{"formula": "beta-NaFeO2-type ZnGeN2", "case": "(001) plane strained biaxially by +2%", "expt.": "unstrained ZnGeN2 (Pna21): band gap 3.4 eV (direct)", "xc": "GGA-PBE", "calculated smallest direct gap [eV]": 1.516}
{"formula": "trigonal SnGe9Si2", "sg": "#156", "case": "(0001) plane strained biaxially by -1.2%", "xc": "GGA-PBEsol", "calculated band gap [eV]": 0.00}
{"formula": "rock-salt VN", "sg": "Fm-3m", "expt.": "shear modulus 159 GPa (isotropic average), Young's modulus 380 GPa (cubic, 298 K); VN (Fm-3m): C44 133 GPa (film, line-focus acoustic microscopy), Poisson's ratio 0.256 (film, VRH average of measured elastic constants); VN (cubic, Fm-3m): C11 530 GPa (epitaxial single-crystal film on MgO(001), 1.2 um thick, SAW velocity directional variation), C12 142 GPa (epitaxial single-crystal film on MgO(001), 2.6 um thick, SAW velocity directional variation)", "xc": "PET-OMat-S (machine-learned potential)", "shear modulus (Hill average) [GPa]": 148.0, "Young's modulus (Hill average) [GPa]": 378.1, "elastic constant C11 [GPa]": 573.0, "elastic constant C12 [GPa]": 138.0, "elastic constant C44 [GPa]": 113.9, "Poisson's ratio (Hill average)": 0.277}
{"formula": "trigonal GaIn5N6", "sg": "#157", "xc": "PET-OMAD-S (machine-learned potential)", "volume [Å³/atom]": 14.8}
{"formula": "tetragonal NiPd2RuGe2", "sg": "#115", "xc": "r²SCAN", "volume [Å³/atom]": 14.4}
{"formula": "ilmenite-type SnMnO3", "sg": "#148", "expt.": "volume 12.02 Å³/atom (diffraction)", "xc": "GGA-PBEsol", "volume [Å³/atom]": 11.9}
{"formula": "zinc-blende ScN", "sg": "F-43m", "xc": "r2SCAN+rVV10", "shear modulus (Hill average) [GPa]": 46.62, "Young's modulus (Hill average) [GPa]": 126.8, "energy relative to the rocksalt structure [meV/atom]": 380.9, "Poisson's ratio (Hill average)": 0.360, "longitudinal speed of sound in a polycrystal [km/s]": 7.941}
{"formula": "hexagonal Ag3La3Si2Ge", "sg": "#174", "case": "(0001) plane strained biaxially by +1%", "xc": "PET-OMAD-S (machine-learned potential)", "volume [Å³/atom]": 22.1}
{"formula": "ThCr2Si2-type Ru2BaAs2", "sg": "#139", "xc": "GGA-PBE", "lowest optical phonon at the zone centre (negative if imaginary) [cm⁻¹]": 73.49}
{"formula": "tetragonal MnNaAs", "sg": "#129", "case": "(110) plane strained biaxially by -1.2%", "xc": "GGA-PBEsol", "calculated band gap [eV]": 0.20}
{"formula": "SrNbO3", "sg": "Pm-3m", "case": "on the lattice of SrFeO3", "xc": "GGA-PBEsol", "shear modulus (Hill average) [GPa]": 127.4, "Young's modulus (Hill average) [GPa]": 343.8, "elastic constant C11 [GPa]": 768.1, "elastic constant C12 [GPa]": 184.8, "elastic constant C44 [GPa]": 67.62, "Poisson's ratio (Hill average)": 0.349}
{"formula": "monoclinic SnBi2MgO6", "sg": "#8", "case": "under an applied pressure of 2.5 GPa", "xc": "GGA-PBE", "volume [Å³/atom]": 14.0}
{"formula": "monoclinic GaInO3", "sg": "#8", "expt.": "GaInO3 (β-Ga2O3 type, C2/m): band gap 3.3 eV (approximate)", "xc": "HSE06@PBE", "calculated smallest direct gap [eV]": 2.637}
{"formula": "rhombohedral AlGaIn2P4", "sg": "#160", "xc": "GGA-PBEsol", "energy of formation [eV/atom]": -0.32}
{"formula": "alpha-SnCsI3", "sg": "#221", "case": "-1% [001] uniaxial strain", "xc": "r²SCAN", "energy relative to the unstrained cell [meV/atom]": 0.684, "uniaxial stress, positive in tension [GPa]": -0.430}
{"formula": "NiCoSi2", "sg": "P4/mmm", "case": "on the lattice of RuCoSi2", "xc": "GGA-PBEsol", "resistivity times mean free path, ρλ (in the basal plane) [10⁻¹⁶ Ω m²]": 7.894, "resistivity times mean free path, ρλ (along c) [10⁻¹⁶ Ω m²]": 9.964}
{"formula": "tetragonal TaBe12", "sg": "#139", "case": "(100) plane strained biaxially by +3%", "xc": "GGA-PBEsol", "density of states within about 0.4 eV of the Fermi level [states/eV per atom]": 0.196, "mean in-plane stress, positive in tension [GPa]": 9.803}
{"formula": "trigonal Zr2TiN3", "sg": "#164", "xc": "PET-MAD-S 1.6 (machine-learned potential)", "volume [Å³/atom]": 11.3}
{"formula": "TiNi2Al", "sg": "Fm-3m", "xc": "PET-OMat-S (machine-learned potential)", "energy of formation [eV/atom]": -0.63}
{"formula": "monoclinic GeSi2N4", "sg": "#9", "case": "(010) plane strained biaxially by +0.5%", "xc": "GGA-PBE", "longest distance from Ge to its first shell of neighbours [Å]": 1.874, "strain normal to the (010) plane [%]": -0.305}
{"formula": "hexagonal Cs2CO3", "sg": "#193", "xc": "GGA-PBE", "mean electron mass [m_e]": 0.62}
{"formula": "monoclinic AlGa3N4", "sg": "#8", "case": "-1.5% [001] uniaxial strain", "xc": "GGA-PBEsol", "volume [Å³/atom]": 11.1}
{"formula": "tetragonal BaO2", "sg": "I4/mmm", "case": "+5.4% shear strain between [001] and [100]", "xc": "LAK", "hole mass (harmonic mean over directions) [m_e]": 2.932, "energy relative to the unstrained cell [meV/atom]": 4.838, "shear stress [GPa]": 1.664}
{"formula": "tetragonal Zr2CuLaO6", "sg": "#123", "xc": "revPBE", "hole mass (harmonic mean over directions) [m_e]": 3.374}